First-principles data

DFT (PBEsol) gives Sb4Sc2Zn in #115 an average volume per atom of 23.4 Å3/atom.
hybrid DFT (HSE06) predicts that AlAs2GaPd10 in #139 has an average volume per atom of 15.3 Å3/atom.
PET-OMat-S (machine-learned potential) gives Cu2Ga4VZr in #99 (+1.5% uniaxial strain along [100]) an average volume per atom of 15.7 Å3/atom.
hybrid DFT (HSE06) gives hexagonal WO3 in P6/mmm an average volume per atom of 14.9 Å3/atom. When it is measured, the volume is 14.99 Å³/atom (diffraction).